{"formula": "ordered NaGeCl₁.₅Br₁.₅", "sg": "P4̄m2", "xc": "GGA-PBE", "calculated direct band gap [eV]": 0.278}
{"formula": "SiSe₂", "sg": "Ibam", "case": "+1.5% (100) biaxial strain", "xc": "LDA", "calculated direct band gap [eV]": 1.593}
{"formula": "Cd2ZnF6", "sg": "Immm", "case": "at 12 GPa", "xc": "GGA-PBE", "calculated direct band gap [eV]": 3.584}
{"formula": "ordered In₀.₅Ga₀.₅S₀.₅Te₀.₅", "sg": "Pmn2₁", "case": "under uniaxial strain of +3% in the [100] direction", "xc": "revPBE+D3(BJ)", "calculated direct band gap [eV]": 0.897}
{"formula": "ordered Si₀.₂₅Ge₀.₇₅O₂", "sg": "Immm", "case": "-2% (001) biaxial strain", "xc": "HSE06@PBE", "calculated direct band gap [eV]": 4.313}
{"formula": "In2GeSiO7", "sg": "Cm", "xc": "HSE03", "calculated direct band gap [eV]": 4.077}
{"formula": "ordered SrZr₀.₂₅Ti₀.₇₅O₃", "sg": "Pmmm", "xc": "MS2", "calculated direct band gap [eV]": 2.500}
{"formula": "wurtzite ZnSe", "sg": "P63mc", "case": "-1% biaxial strain in the (0001) plane", "experiment": "unstrained ZnSe (wurtzite, P63mc): band gap 2.8 eV", "xc": "r²SCAN", "calculated direct band gap [eV]": 2.011}
{"formula": "ordered Sn₀.₇₅Ge₀.₂₅O₂", "sg": "Cmmm", "xc": "LAK", "calculated direct band gap [eV]": 1.941}
{"formula": "B1 LiCl", "experiment": "band gap 9.5 eV (rock-salt, approximate)", "xc": "r²SCAN", "calculated direct band gap [eV]": 7.441}
{"formula": "InGaO₃ II", "experiment": "InGaO3 (β-Ga2O3 type, C2/m): band gap 3.3 eV (approximate)", "xc": "PBE0", "calculated direct band gap [eV]": 4.202}
{"formula": "ordered Mg₀.₂₅Zn₀.₂₅Cd₀.₅O", "sg": "Cmc2₁", "case": "-3.6% (010) biaxial strain", "xc": "revPBE+D3(BJ)", "calculated direct band gap [eV]": 0.702}
{"formula": "Li₁₆Nb₂N₈O", "sg": "R3̄", "case": "+0.8% (0001) biaxial strain", "xc": "HSE06@PBE", "calculated direct band gap [eV]": 4.603}
{"formula": "2H-WTe₂", "xc": "r2SCAN+rVV10", "calculated direct band gap [eV]": 1.062}
{"formula": "ordered PbS₀.₅Se₀.₅", "sg": "P4/nmm", "experiment": "PbS0.5Se0.5 (alloy, Fm-3m): band gap 0.33 eV (300 K)", "xc": "GW (G0W0@PBE)", "calculated direct band gap [eV]": 0.566}
{"formula": "ordered Sn₀.₅Si₀.₅O₂", "sg": "Cmmm", "case": "+1.5% (001) biaxial strain", "xc": "mBJ", "calculated direct band gap [eV]": 3.363}